GGA-PBE predicts that the (11-20) surface of Ti2CN [P-3m1] (9.0 Å film) has a work function of 3.41 eV.
DFT-LDA predicts that a (0001) film of Mn3Ir (about 8 Å thick, with Al for the outermost Mn) has a work function of 4.72 eV.
DFT-LDA predicts that the (010) Ta3Hf surface [Cmmm, orthorhombic] (4.7 Å film) has a work function of 4.72 eV.
GGA-PBE gives Nb substituting for Mo in a sheet of MoSe2 (25% Nb) a work function of 5.48 eV.
r2SCAN meta-GGA gives the (101) Fe2CaP2 surface [I4/mmm, tetragonal] (10.7 Å film) (remark: doubtful) a work function of 4.69 eV.
GGA-PBE predicts that the (010) WTaO4 surface [Cmmm, orthorhombic] (7.1 Å film) has a work function of 5.19 eV.
DFT-LDA gives a freestanding sheet of ordered W0.5Mo0.5Te2 [Pmn2_1, orthorhombic] (1 layer) a work function of 4.66 eV.
GGA-PBEsol predicts that the (11-20) ZnCuO2 surface [P3m1, trigonal] (4.8 Å film) has a work function of 5.55 eV.
GGA-PBEsol predicts that the (100) orthorhombic rhodium germanide surface (11.4 Å film) has a work function of 4.60 eV.
GGA-PBEsol predicts that the (001) surface of Co3Pd2 [C2/m] (8.2 Å film) has a work function of 4.51 eV.
GGA-PBE gives the (0001) surface of Ti [P6/mmm] (7.5 Å film) a work function of 3.72 eV. In experiments on Ti (hcp, P63/mmc), the work function is 4.45 eV ((0001) face).
DFT-LDA predicts that a freestanding sheet of W2NbS6 [Cm, monoclinic] (1 layer) has a work function of 6.06 eV.
GGA-PBEsol predicts that the (111) fcc copper surface (10.3 Å film) has a work function of 5.01 eV. In experiments on the (111) surface of Cu (Fm-3m), the work function is 4.94 eV (fcc, (111) face, photoemission spectral width with He I).
GGA-PBE predicts that the (11-20) Si3CGe2 surface [P3m1, trigonal] (5.4 Å film) has a work function of 4.64 eV.
GGA-PBEsol predicts that the (110) Al4CuW surface [Cmme, orthorhombic] (9.0 Å film) has a work function of 4.29 eV.
SCAN gives the (100) surface of B3NP2 [Imm2] (4.5 Å film) a work function of 5.84 eV.